Simulation summary

crystal, symmetry, case, theory, remark, result, lab value
L21 NbCo2Al, -, "Sb at the Nb position, substitution level 1/8", TM, doubtful: it includes the strain energy of another functional's geometry, substitution energy 1.09 eV, -
(001)-oriented ZrAu surface, P4/nmm, 12.6 Å slab, r2SCAN, -, "near-Fermi-level density of states (DOS, window half-width ≈ 0.2 eV) 0.685 states/eV per atom", -
PbNbF6, Fm-3m, -, PBEsol, without LO-TO splitting, maximum zone-center phonon frequency (no LO-TO splitting) 579 cm^-1, -
MAX-phase Nb2GaC, -, "Au at the Nb position, 6.25% Au substitution", PBEsol, -, "near-Fermi-level density of states (DOS, window half-width ≈ 0.4 eV) 0.411 states/eV per atom", -
K2PbSn2Se4, C2/m, -, HSE06, -, calculated widest band gap in the vicinity of the Fermi level 1.112 eV; calculated E_gap (HOMO-LUMO) 1.112 eV, -
B2 VRu, -, -, PBEsol, -, mean atomic volume 13.1 Å³/atom, volume 13.50 Å³/atom (diffraction)
(100)-oriented VO2 surface, P-1, 4.6 Å slab, HSE06, -, max. atomic spin moment m_s 0.806 μ_B, -
(10-11)-oriented hexagonal TaB2 surface, -, 12.4 Å slab, r2SCAN+SOC, -, specific surface energy 1.51 J/m², -
(100)-oriented Ba2HfSe4 surface, I4/mmm, 12.8 Å slab, HISS, -, calculated E_gap 1.69 eV, -
NaY2AgSe4, P2/m, "neutral Se monovacancy (next to 1 Ag, 2 Na and 3 Y), calculated in a cell of 32 atoms", HSE12s, -, calculated widest band gap in the vicinity of the Fermi level 2.325 eV; calculated E_gap (HOMO-LUMO) 2.325 eV, -
In6PAs2Sb3, P1, "Pb at the In position (site 5 of 6), substitution level 1/12", r2SCAN+rVV10, doubtful, substitution energy 1.13 eV, -
TiNbSi4, C2/m, "(100) surface, 13.6 Å film", HSE06, doubtful: it includes the strain energy of another functional's geometry, specific surface energy 1.70 J/m², -
(100)-oriented InAlS2 surface, C2, 10.0 Å slab, r2SCAN, -, specific surface energy 0.11 J/m², -
AgInSe2, Pna21, "(010) surface, 17.1 Å film", HSE06, -, IP 6.11 eV, -
L10 AuCu, -, "In at the Cu position, substitution level 1/16", LDA, -, "near-Fermi-level density of states (DOS, window half-width ≈ 0.4 eV) 0.295 states/eV per atom", -
Fe3PtNi4, R-3m, "neutral Fe monovacancy, 32-atom simulation cell, with respect to the elemental phases", HSE06, doubtful: it includes the strain energy of another functional's geometry, formation energy E_f 0.88 eV, -